Computed values

PBE+D3(BJ) gives a sheet of epsilon-indium(II) selenide (2 layers thick) an electron effective mass m* of 0.15 m0.
optB88-vdW gives the (010) surface of orthorhombic NiGe (space group Pnma) (5.1 Å film) a work function Φ of 4.48 eV.
DFT-PBE gives the (110) surface of chalcopyrite ZnGeP2 (space group I-42d) (5.8 Å film) a calculated E_gap of 0.33 eV. As measured, bulk ZnGeP2 (I-42d) has a band gap of 2.2 eV.
DFT-PBEsol predicts that a neutral Hf-on-Ti antisite (site 1 of 2) in HfTi3O8 (space group Cmmm) (24-atom cell, from the pure elements) (remark: doubtful) has a ΔEf of -1.04 eV.
Tersoff (force field) gives silicon(IV) oxide (SiO2) (space group I-4, #82) an average volume per atom of 16.7 Å³ per atom. As measured, SiO2 (P3221) has a volume of 12.58 Å³/atom (298 K, diffraction).
DFT (r2SCAN) predicts that a neutral carbon vacancy (next to 6 Ta) in TiTaAlC (space group P-3m1, #164) (32-atom supercell) has a mean density of states in a window of roughly ±0.4 eV centred on EF of 0.374 states/eV per atom.
DFT-PBE gives rutile (titanium(IV) oxide) an enthalpy of formation of -3.03 eV per atom. In the lab, it shows a formation enthalpy of -218 kcal/mol (rutile, 298 K).
DFT (LDA) predicts that ThGeSe (space group I4/mmm) has a mean density of states in a window of roughly ±0.4 eV centred on EF of 0.229 states/eV per atom.
DFT-PBEsol gives a (001) film of HfZrSi2 (about 12 Å thick (on the ordered crystal's own axes)) a mean density of states in a window of roughly ±0.2 eV centred on EF of 0.594 states/eV per atom.
PET-OMat-S (machine-learned potential) predicts that neutral antisite germanium on the silicon sublattice (next to 2 Ge and 2 Si) in Ge2Si (space group C2/m, #12) (supercell size: 36 atoms, chemical potential limit: Si-rich) has a ΔEf of -0.04 eV.
DFT-PBEsol gives In2YScN4 (space group P3m1, #156) an average volume per atom of 15.6 Å³ per atom.
LDA (VWN) predicts that the (100) Hg2In surface (space group I4/mmm, #139) (3.7 Å thick film) (remark: doubtful: it includes the strain energy of another functional's geometry) has a surface energy per unit area of 0.61 J/m2.
PBE0@PBE gives a sheet of PbSeO3 (space group P21/m) (2 layers) a calculated E_gap of 5.15 eV. Measurements on bulk PbSeO3 (P21/m) find a band gap of 3.17 eV.
PET-OMAD-S (machine-learned potential) predicts that the (010) AgTlSe surface (space group Pnma, #62) (4.7 Å thick film) has a surface energy per unit area of 0.28 J/m2.
DFT-PBE gives TaW2MoN4 (space group P3m1, #156) a mean density of states in a window of roughly ±0.2 eV centred on EF of 0.326 states/eV per atom, a Voigt–Reuss–Hill shear modulus of 218.5 GPa, a modulus of elasticity (Hill average) of 543.8 GPa, an elastic constant C11 of 628.8 GPa, an elastic constant C12 of 215.5 GPa and an elastic constant C13 of 193.1 GPa.
PBEsol+D3 predicts that a neutral Ga vacancy (site 2 of 2) in Ga2AlP3 (space group P3m1) (24-atom cell) (remark: doubtful) has a total magnetization of the cell of 0.000 Bohr magnetons and a maximum local spin moment of 0.000 Bohr magnetons.
optB88-vdW gives N substituting for C in C (space group Fmmm) (1 in 64) (remark: doubtful: it includes the strain energy of another functional's geometry) a substitution energy of 0.30 eV.
DFT-PBEsol predicts that the (001) Hf2N2O surface (space group C2/c, #15) (7.2 Å thick film) has an electron affinity χ of 4.09 eV.
DFT-PBEsol predicts that the (11-20) surface of InAl2P3 (space group P3m1) (4.0 Å film) has an electron affinity χ of 3.79 eV.
DFT-PBEsol gives a (100) film of ThCu2Ge2 (ca. 8 Å thick, in the ordered crystal's own setting, outermost Cu sites occupied by Ni) (remark: doubtful) a mean density of states in a window of roughly ±0.2 eV centred on EF of 0.669 states/eV per atom.
GFN1-xTB (tight binding) gives Ga4SbAs2P (space group P-42m, #111) a bulk modulus K of 59 GPa.
SevenNet-0 (machine-learned potential) gives Bi3GaO6 (space group R3, #146) an elastic constant C44 of 21.76 GPa, a highest Γ-point phonon frequency of the simulation cell of 553.0 cm⁻¹, a Poisson's ratio (Hill) of 0.395, a longitudinal acoustic velocity (polycrystalline average) of 3.425 km s⁻¹, a S-wave velocity of the polycrystalline material of 1.426 km s⁻¹ and a θD from the mean sound velocity of 195.0 K.
MACE-MPA-0 (machine-learned potential) gives HfTi2Nb3C3N3 (space group Cm, #8) a Voigt–Reuss–Hill shear modulus of 150.6 GPa, a modulus of elasticity (Hill average) of 380.4 GPa and a highest Γ-point phonon frequency of the simulation cell of 654.7 cm⁻¹.
DFT-PBEsol gives the (10-10) PbSnS2 surface (space group R-3m, #166) (5.9 Å thick film) a surface energy per unit area of 0.40 J/m2.
DFT-PBEsol gives the (110) zinc-blende gallium monoarsenide surface (space group F-43m, #216) (12.1 Å thick film) an E_vac − E_VBM of 4.94 eV. When the (110) surface of GaAs (F-43m) is measured, the ionisation energy is 5.47 eV ((110) face, 300 K, photoelectric threshold).
DFT-PBEsol predicts that the (11-20) GaAlPSb surface (space group R3m, #160) (6.1 Å thick film) has a mean density of states in a window of roughly ±0.2 eV centred on EF of 0.241 states/eV per atom.
DFT-PBEsol predicts that SrPbNiWO6 (space group F-43m, #216) (remark: doubtful: the cell and its end members may not have kept one structure) has an enthalpy of mixing ΔH_mix from the Fm-3m end members Pb2NiWO6 and Sr2NiWO6 of -1.125 meV/atom.
DFT-PBEsol gives the (11-20) ordered FeTe0.5Se0.5 surface (space group R-3m, #166) (7.3 Å thick film) (remark: doubtful) a surface energy per unit area of 0.85 J/m2.
MACE-MPA-0 (machine-learned potential) predicts that disodium selenate (Na2SeO4) (space group Fddd, #70) has an average volume per atom of 14.7 Å³ per atom. As measured, it has a volume of 13.94 Å³/atom (diffraction).
SevenNet-l3i5 (machine-learned potential) gives Co3Cu2 (space group Immm, #71) an average volume per atom of 11.2 Å³ per atom.
MACE-MPA-0+D3(BJ) (machine-learned potential) gives the (010) surface of BiSb3SeTe5 (space group Cm) (6.4 Å film) a surface energy per unit area of 0.58 J/m2.
MACE-MPA-0 (machine-learned potential) gives the neutral aluminum self-interstitial in Al3As2Sb (space group P3m1, #156) (24 atoms per supercell, pure elements as reference) a ΔEf of 1.71 eV.